First-principles data

Q: What does PBEsol+D3(BJ) give for Sr2SeI2 in R-3m?
A: The hole mass (harmonic mean over directions) is 0.504 m_e, the shear modulus (Hill average) is 13.07 GPa, the Young's modulus (Hill average) is 33.13 GPa, the elastic constant C11 is 46.02 GPa and the elastic constant C12 is 12.72 GPa.

Q: What does HSE06+D3(BJ) give for TaW3SSe7 in P3m1?
A: The density of states within about 0.4 eV of the Fermi level is 0.143 states/eV per atom.

Q: What does DFT-r2SCAN give for Y2Ni3MnGe4 in P-4m2 (-0.8% biaxial strain parallel to (001)) (remark: doubtful)?
A: The spin polarisation near the Fermi level is 4.92 % and the energy relative to the unstrained cell is 1.228 meV/atom.

Task: estimate the DFT-PBEsol result for Mg2PbZnSe4 in Pm.
Answer: volume 26.6 Å³ per atom

Task: estimate the rMS-RPBEl result for CGeSi in P-3m1 (remark: doubtful: it includes the strain energy of another functional's geometry).
Answer: energy of formation 1.22 eV per atom

Task: estimate the r²SCAN+rVV10 result for MnS6F2 in C2/m (ferromagnetic (110) sheets with alternating magnetization).
Answer: density 2.892 g/cm³ and mean distance to the nearest neighbour 2.081 Å

Q: What does DFT-PBEsol give for CsKGe2Bi2 in P3m1?
A: The elastic constant C44 is 13.87 GPa, the Poisson's ratio (Hill average) is 0.261, the longitudinal speed of sound in a polycrystal is 2.753 km/s, the transverse speed of sound in a polycrystal is 1.566 km/s and the elastic Debye temperature is 157.9 K.

Task: estimate the rVV10 result for W5Se2 in I4/mmm.
Answer: volume 18.1 Å³ per atom

Task: estimate the sX-LDA result for Th4N2Sb2SO in C222 (in the unit cell of Th4N2Bi2SO).
Answer: onset of strong absorption (10 per μm) 1.190 eV, reflectance at 589 nm 38.48 %, refractive index at 589 nm 3.906, extinction coefficient at 589 nm 1.154, refractive index at 193 nm 1.554 and extinction coefficient at 193 nm 1.690

Task: estimate the DFT-HSE06 result for K2NiF4-type Sr2FeO4 (90° spin-spiral state).
Answer: largest spin moment on one atom 3.571 μB
When Sr2FeO4 (I4/mmm) is measured, the ordered moment is 3.5 μB (for Fe, the largest in a cycloid that falls to 1.9 μB, at 1.8 K, by neutron diffraction, on a powder).

Task: estimate the r²SCAN-L result for Y2NiGe6 in Amm2 (remark: doubtful: it includes the strain energy of another functional's geometry).
Answer: energy of formation -0.50 eV per atom

Task: estimate the DFT-PBEsol result for Ta5Ti3 in P4/mmm.
Answer: calculated band gap 0.00 eV

Task: estimate the LAK result for CoReS4 in Cmmm (remark: doubtful: it includes the strain energy of another functional's geometry).
Answer: energy of formation -0.21 eV per atom

Task: estimate the GW (G0W0 from PBEsol) result for TiRh in P4/mmm (-1% biaxial strain parallel to (001)).
Answer: density of states within about 0.2 eV of the Fermi level 1.028 states/eV per atom and mean Fermi velocity 3.813 10⁵ m/s

Q: What does PET-OMat-S+D3(BJ) (machine-learned potential) give for LiCuAg2Cl4 in Pmm2?
A: The energy relative to the I-42m order is -0.832 meV/atom.

Task: estimate the DFT (LDA) result for NaCaAs in F-43m (in the unit cell of NaCaP).
Answer: mean electron mass 0.62 electron masses